Compound	Symmetry	Case	Functional	Remark	Result	expt.
HfZrRe2	Fm-3m	(110) surface	r²SCAN	-	work function 4.50 eV	-
Na₂PdF₅	C2/m, No. 12	-	HSE	-	computed Eg^dir 3.02 eV; computed E_gap with SO coupling 2.96 eV	-
half-Heusler TaRhSn	-	-	r2SCAN+rVV10	-	net spin moment 0.00 Bohr magnetons per atom	-
CuAu-type MgIn	-	-	r²SCAN	-	mass density 5.09 g/cc; E_compound − E_competing phases -10 meV atom⁻¹; E_coh per atom 2.19 eV atom⁻¹; N(EF) 0.35 per eV per atom	-
1T-titanium ditelluride	P3̄m1, No. 164	-	optB86b-vdW	-	computed band gap 0.00 eV	band gap 0 eV (metallic, no gap)
BaPdAs₂	Cmcm, No. 63	-	r²SCAN	-	net spin moment 0.00 Bohr magnetons per atom	-
InRuO₄	P2/c, No. 13	-	r²SCAN	-	mass density 6.65 g/cc; E_compound − E_competing phases -2 meV atom⁻¹; E_coh per atom 4.72 eV atom⁻¹	-
LiGeTe₂	P1̄, No. 2	-	HSE	-	computed band gap 1.07 eV	-
In7SbSe20	Cm	-	HSE	-	computed E_gap with SO coupling 1.30 eV	-
scandium trialuminide (ScAl₃)	P6₃/mmc, No. 194	-	r²SCAN	-	formation energy from the elements -0.43 eV atom⁻¹	ScAl3 (L12 ordered cubic, Pm-3m): formation enthalpy -174 kJ/mol, or -0.451 eV/atom (300 K)
LuAP (LuAlO₃)	Pnma, No. 62	-	HSE	-	computed band gap 7.84 eV	-
tetragonal NaNbO3	P4/mbm	-	r²SCAN	-	net spin moment 0.00 Bohr magnetons per atom	-
(010)-oriented Sr₇Sn₃O₂ surface	Cmmm, No. 65	-	r²SCAN	-	E_surf 0.37 J m-2	-
Sb2Se2S	R-3m	-	r2SCAN+D4	-	net spin moment 0.00 Bohr magnetons per atom	-
Zn3BeSe4	P-43m	-	HSE	-	computed Eg^dir 3.04 eV; computed E_gap with SO coupling 2.90 eV	-
sodium thiocyanate (NaSCN)	Pnma, No. 62	-	r2SCAN+rVV10	-	modulus of rigidity 8 GPa; Young modulus 22 GPa	-
FePd₂Se₂	Ibam, No. 72	-	r²SCAN	-	average volume per atom 16.7 Å3/atom	-
ordered Hg₀.₅Cd₀.₅Se₀.₅S₀.₅	Cc, No. 9	-	derived from HSE06, and from the study of doping limits (r2SCAN+rVV10, against HSE06's band edges)	-	separation of the n-type and p-type Fermi-level pinning energies 1.53 eV	-
praseodymium hydroxide (Pr(OH)₃)	P6₃/m, No. 176	V_Pr⁰ center	r²SCAN	4f moments left out	total magnetic moment change ΔM upon vacancy formation 1 μB	-
BaPd2Al3	P6/mmm	-	r2SCAN+rVV10	-	mass density 6.01 g/cc; E_compound − E_competing phases 125 meV atom⁻¹; E_coh per atom 4.33 eV atom⁻¹; N(EF) 0.65 per eV per atom	-
Ca₁₆Cr₁₅AsO₄₈	P1̄, No. 2	-	r2SCAN+U	-	modulus of rigidity 107 GPa; Young modulus 271 GPa	-
ordered Sr₀.₈Ca₀.₂O	R3̄m, No. 166	-	r²SCAN	-	formation energy from the elements -3.02 eV atom⁻¹	-
Eu₂H₃I	P3̄m1, No. 164	-	HSE	-	computed band gap 1.34 eV	-
Cu₆AlO₈	Immm, No. 71	-	r²SCAN	the magnetic order is undecided	maximum local magnetic moment 0.58 μB; spontaneous magnetization 0.06 T; magnitude of the spin polarisation of the Fermi-level density of states 91 %; energy of the lowest non-ferromagnetic order relative to the ferromagnetic state -65 meV per magnetic atom	-